First-principles data

formula & space group & system & functional & remark & result & lab value \\
\hline
GaInHf6N & P3m1 & - & r2SCAN-L & - & computed bandgap 0.00 eV & - \\
Al4Ag & R-3m & under uniaxial strain of -2.4% in the [1-100] direction & EAM (force field) & - & cell volume per atom 16.5 Å^3/atom & - \\
AlMn & Pm-3m & under uniaxial strain of +0.75% in the [111] direction & r²SCAN & - & computed bandgap 0.00 eV & - \\
MnI2 & C2/m & - & r2SCAN+D3(BJ) & - & mean distance between the iodine site and the 3 closest atoms 2.899 Å & - \\
Al7Cu6Pd & P2/m & - & BEEF-vdW & - & N(E) within ~0.4 eV of EF 0.248 states/eV per atom & - \\
Ge2S2SeTe & Pm & biaxial ε∥ = +1%, (100) plane & rev-vdW-DF2 & - & cell volume per atom 23.2 Å^3/atom & - \\
TaTiScO6 & P-31c & - & PBEsol & - & compression modulus 183 GPa & - \\
Pb4Au2La3 & C2/m & - & r²SCAN & - & N(E) within ~0.2 eV of EF 0.442 states/eV per atom; G_Hill 24.57 GPa; Young's modulus (Voigt–Reuss–Hill average) 64.17 GPa; Poisson's ratio (Hill) 0.305; longitudinal sound speed in the polycrystalline material 2.941 km/s; vt (polycrystal) 1.556 km/s & - \\
Mg2Pt4B & Cmmm & at 6 GPa & WC & - & N(E) within ~0.2 eV of EF 0.292 states/eV per atom & - \\
Ag3Ru4W & I4/mmm & - & HSEsol & - & cell volume per atom 14.6 Å^3/atom & - \\
Pt4Fe2SeS3 & Cm & - & r²SCAN & - & N(E) within ~0.2 eV of EF 0.513 states/eV per atom & - \\
Hf5C4O & R-3m & -2% uniaxial strain along [11-20] & HSE12 & - & N(E) within ~0.2 eV of EF 0.224 states/eV per atom & - \\
KCN & R3m & at 5 GPa & HSE06 & - & cell volume per atom 16.7 Å^3/atom & - \\
ScBaB2O6 & R-3 & under uniaxial strain of +1% in the [1-100] direction & r²SCAN & - & N(E) within ~0.2 eV of EF 0.495 states/eV per atom; strain-induced change in total energy 0.539 meV atom⁻¹; uniaxial normal stress (compression negative) 1.351 GPa & - \\
Zr3GeP & P1 & Cm configuration, 38% heteroatomic pairs & PBEsol & - & computed bandgap 0.00 eV & - \\
Cd7S3Te4 & R3m & - & r²SCAN & - & direction-averaged hole mass mh (harmonic mean) 0.258 mₑ & - \\
HfSnPtSe6 & P3m1 & - & vdW-DF3-opt2 & - & E_form -0.71 eV/atom & - \\
Zn4Co3 & R-3m & lattice parameters set to Ir3Zn4 values & r2SCAN+rVV10 & doubtful: a control may not isolate what it is meant to, or may not be quite as described & N(E) within ~0.2 eV of EF 0.660 states/eV per atom; spin polarisation near the Fermi level -52.91 %; largest on-site spin moment 1.805 μB & - \\
Al3GaSbAs3 & P3m1 & - & r²SCAN & - & computed Eg^dir 0.341 eV & - \\
C14F8S2 & P21/c & - & rVV10 & - & cell volume per atom 12.8 Å^3/atom & - \\
Ni2PtMnW2 & P4mm & - & WC & not the ground state; doubtful: it includes the strain energy of another functional's geometry & E_form 0.00 eV/atom & - \\
Cd4Zn2S3Te3 & Cm & - & GW (G0W0@r2SCAN) & - & computed bandgap 1.15 eV & - \\
Sc2GeTe4 & I-4m2 & - & rSCAN & - & computed Eg^dir 0.483 eV & - \\
L10 PtCo & P4/mmm & - & PBEsol+SOC & - & N(E) within ~0.2 eV of EF 1.134 states/eV per atom; largest on-site spin moment 1.770 μB; largest single-atom μ_orb (magnitude) 0.090 μB & ordered moment 1.7 μB (for Co, on a powder) \\